Calculations on Sc4B5C11 in Pm with PBE yield a ΔE<sub>f</sub> of -0.34 eV per atom. Calculations on IKO<sub>6</sub>Pb in P312 with r²SCAN yield a net spin moment of 0.00 μB per atom. With the free ion's multiplets, we obtain for Eu<sub>2</sub>O<sub>2</sub>Se in P-3m1 a theoretical free-ion effective moment per f ion at 300 K of 3.1 Bohr magnetons. With HSEsol, we obtain for BiHf<sub>2</sub>O<sub>6</sub>Rb in R3 a computed E<sub>g</sub> (direct) of 5.09 eV and an energy above the lowest-energy combination of other phases of 28 meV atom⁻¹. Calculations on BiNaO<sub>2</sub> in P4<sub>2</sub>mc with r²SCAN+rVV10 yield a ρ<sub>calc</sub> of 7.27 g/cm^3, an energy above the lowest-energy combination of other phases of 64 meV atom⁻¹ and a crystal binding energy relative to isolated atoms of 3.80 eV per atom. Calculations on LiCuTe in F-43m with r²SCAN yield a ΔE<sub>f</sub> of -0.62 eV per atom. Calculations on BNU in Cmcm with r²SCAN, from the elastic constants yield a polycrystalline longitudinal sound velocity of 5.61 km s⁻¹, a polycrystalline transverse sound velocity of 3.45 km s⁻¹ and a Θ<sub>D</sub> (elastic) of 495 K. With r²SCAN+rVV10, we obtain for Ba<sub>2</sub>Fe<sub>2</sub>O<sub>5</sub> in I-42m a maximum local magnetic moment of 3.50 Bohr magnetons, a magnetization of 0.00 T and an energy advantage of parallel spin alignment over the best alternative arrangement of -332.9 meV per magnetic atom. In experiments on BaFeO2.5 (monoclinic vacancy-ordered perovskite, P21/c), the ordered moment is 4.2 μB (for Fe, 300 K, neutron powder diffraction). With r²SCAN+U+rVV10, we obtain for SrMn2O4 in C2221 a ρ<sub>calc</sub> of 5.32 g/cm^3 and an energy above the lowest-energy combination of other phases of 38 meV atom⁻¹. Calculations on Br<sub>6</sub>MnTi<sub>2</sub> in C2/m with r²SCAN+U+rVV10 yield a net spin moment of 0.00 μB per atom. Calculations on PbFCl-type BiBrO with HSE06 yield a computed E<sub>g</sub> (direct) of 3.30 eV and a computed fundamental gap including spin–orbit effects of 2.69 eV. In experiments on BiBrO (P4/nmm), the smallest direct gap is 3.0 eV (293 K, optical absorption) and the band gap is 2.7 eV. With r²SCAN, we obtain for Au<sub>4</sub>GdZn<sub>2</sub> in I4/mmm a maximum local magnetic moment of 7.07 Bohr magnetons, a magnetization of 0.66 T, an absolute DOS spin polarization at E<sub>F</sub> of 2 % and an energy advantage of parallel spin alignment over the best alternative arrangement of 2 meV per magnetic atom. With r²SCAN, we obtain for Al<sub>2</sub>Co in Fd-3m an average volume per atom of 13.0 Å3/atom. With PBEsol, we obtain for NbNiS<sub>2</sub> in P6<sub>3</sub>mc a net spin moment of 0.00 μB per atom. Calculations on AsCuF<sub>7</sub> in Imma with r²SCAN yield a net spin moment of 0.00 μB per atom. Calculations on Cu<sub>2</sub>GdNi in R-3m with PBE yield a net spin moment of 0.00 μB per atom. With r²SCAN+rVV10, we obtain for AgCoF<sub>6</sub>Tl<sub>2</sub> in Fm-3m an average volume per atom of 14.8 Å3/atom. Calculations on Co<sub>4</sub>P<sub>2</sub>Zr in P4<sub>2</sub>/mnm with r²SCAN yield a ρ<sub>calc</sub> of 7.70 g/cm^3, an energy above the lowest-energy combination of other phases of 73 meV atom⁻¹, a crystal binding energy relative to isolated atoms of 5.17 eV per atom and a N(E<sub>F</sub>) of 0.53 per eV per atom. With r²SCAN+rVV10 with independent particles and G0W0's gap, we obtain for spinel In<sub>2</sub>MgSe<sub>4</sub> (gap: G0W0, wavelength: 480, thickness: 500) a polarization anisotropy of the absorption onset of 0.00 eV, an absorption coefficient at 480 nm of 2.81 per μm, a photovoltaic efficiency limit for an absorber thickness of 500 nm of 11.8 % and an electronic contribution to the relative permittivity at the independent-particle level of 6.66. With r²SCAN+U fit to orders, we obtain for Fe<sub>2</sub>H<sub>3</sub>MnO<sub>6</sub> in Pmn2<sub>1</sub> (transition: Néel) a T_N^MF (total-energy mapping) of 508 K, a Curie–Weiss temperature Θ<sub>CW</sub> from exchange parameters fitted to magnetic orderings of -703 K, a magnon bandwidth W from a fit to the energies of magnetic configurations of 67 meV and a magnon speed from a fit to the energies of magnetic configurations of 24.2 km s⁻¹. With r²SCAN+rVV10, we obtain for Pb2GeTe3 in P3m1 an average volume per atom of 31.4 Å3/atom. Calculations on AlB2-type YB2 in P6/mmm with PBE yield an average volume per atom of 12.1 Å3/atom. When it is measured, the volume is 11.98 Å³/atom (diffraction). With PBEsol+DMFT at 600 K with a fixed double counting, paramagnetic, we obtain for Ga<sub>2</sub>Ge<sub>4</sub>LiMn<sub>6</sub> in P6/mmm (double counting: fixed, kelvin: 600) a charge gap of the paramagnetic DMFT solution of 0.0 eV, a maximum single-axis long-lived local moment of the paramagnetic phase from DMFT of 2.2 Bohr magnetons and a largest equal-time local moment along one axis in DMFT of 2.74 Bohr magnetons. Calculations on VO(OH)2 in C2/c with r²SCAN+U (remark: the magnetic order is undecided) yield a net spin moment of 0.17 μB per atom.